DFT results

At the r2SCAN+rVV10, for the best-conducting or the mean polarisation level, HgI₄ (C2/c, monoclinic) (remark: above a zero of ε1 at 3.04 eV that is too damped to count) shows an energy of the lowest plasmon for the best-conducting or the mean polarisation of 4.42 eV. According to DFT-HSE06, GaTlO₂ (Ima2, orthorhombic) has a theoretical least direct gap of 3.39 eV and a theoretical band gap with spin-orbit coupling of 3.06 eV. According to r2SCAN+rVV10 with independent particles and HSE06's gap, Nb₂AgLiO₆ (Cc, monoclinic) (gap: HSE06, wavelength: 1310, thickness: 500) has a spread of the onset of absorption between polarisations of 0.23 eV, an absorption coefficient at 1310 nm of 0.00 per μm, a limiting solar efficiency of a film 500 nm thick of 2.1 %, an electronic permittivity by independent particles of 5.33 and a Abbe number of 17.6. At the DFT-HSE06 level, AlSeCl (P21/c) shows a theoretical least direct gap of 5.01 eV. At the r2SCAN, for the best-conducting or the mean polarisation level, β-TiCl₃ (P6₃/mcm, hexagonal) shows an energy of the lowest plasmon for the best-conducting or the mean polarisation of 1.79 eV. According to r2SCAN+rVV10, KSi2P3 (C2/c) has a net moment of 0.00 μB per atom. At the DFT-r2SCAN level, Lu₃CSb (Pm3̄m, cubic) shows a volume of 21.0 Å³ per atom. At the r2SCAN with spin-orbit coupling level, HgAg₂SI₂ (Cmc2₁, orthorhombic) shows a Rashba coefficient of the conduction edge in r2SCAN of 0.05 eV Å, a share of the conduction edge's spins on one axis in r2SCAN of 91 %, an overall share of the conduction edge's spins on one axis in r2SCAN of 91 % and a valley splitting of the valence edge in r2SCAN of 0.000 meV. At the r2SCAN+rVV10 level, NaWO₃(OH)·H₂O (P2₁, monoclinic) shows a density of 5.01 g/cm³, an energy above competing phases of 35 meV/atom and a cohesive energy of 4.82 eV/atom. According to DFT-PBEsol, KNaSn2O3 (P1) has a depth of the polar well of 6.6 meV per atom and a barrier to reversing the polarisation of 6.6 meV per atom. At the DFT-r2SCAN level, Na₃AsS₄ (I4̄2m, tetragonal) shows a volume of 26.9 Å³ per atom. At the r2SCAN+rVV10 level, Sr4IrPt3 (P-3m1) shows an energy of formation of -0.64 eV per atom. At the r2SCAN+rVV10 level, SnZrK₂Te₅ (P1̄, triclinic) shows a net moment of 0.00 μB per atom. According to DFT-PBEsol, Zr₂MgN₃ (I4/mmm, tetragonal) has a resistivity at 300 K of 18.0 μΩ cm. According to r2SCAN+D4, La2CCl2 (R-3m) has a net moment of 0.00 μB per atom. According to r2SCAN+rVV10 with independent particles and HSE06's gap, InScCs₂Br₆ (Fm3̄m, cubic) has an electronic permittivity by independent particles of 3.74, a Abbe number of 12.6, a spread of the onset of absorption between polarisations of 0.00 eV, a limiting solar efficiency of a film 500 nm thick of 2.5 % and an absorption coefficient at 589 nm of 0.00 per μm. At the DFT-HSE06 level, Rb2AsCl5 (I4mm) shows a theoretical least direct gap of 4.35 eV. According to DFT-PBEsol, YB₂C₂ (Pbcn, orthorhombic) has a mean linear thermal expansion at 300 K in the full quasi-harmonic approximation by PBEsol of 4.2 10⁻⁶/K and a share of the other modes' expansion at 300 K that stiffening modes cancel, by PBEsol of 0.0 %. At the GW (G0W0 from r2SCAN) level, HgF₂ (Fm3̄m, cubic) (start: r²SCAN) shows a theoretical band gap of 3.64 eV. According to DFT-r2SCAN, RhRuTc₆ (P6̄m2, hexagonal) has a density of 11.71 g/cm³, a cohesive energy of 6.22 eV/atom and a states at Fermi level of 0.887 per eV per atom. Experiment gives MgGeN2 (Pna21) a band gap of 4.28 eV (film, optical transmittance). According to DFT-HSE06, orthorhombic MgGeN2 (Pna21) has a theoretical band gap of 4.14 eV. At the PBE, from the Fermi surface level, Nb2BP (P63/mmc) shows a mean plasma frequency of 3.36 eV. According to DFT-r2SCAN, D03 Mg₃Y has an energy of formation of -0.10 eV per atom. At the the Bethe-Salpeter equation (on r2SCAN's bands) level, Rb3YF6 (Fm-3m) shows a total oscillator strength of the first bright exciton of 2.82 per nm³, a height of the lowest singlet exciton above the lowest triplet of 153.6 meV, a best-polarised oscillator strength of the first bright exciton of 2.8 per nm³, a binding energy of the lowest singlet exciton by the Bethe-Salpeter equation of 1.567 eV, a height of the first bright exciton above the lowest singlet of 126 meV and a separation of the lowest singlet from the first that isn't dark of 126 meV.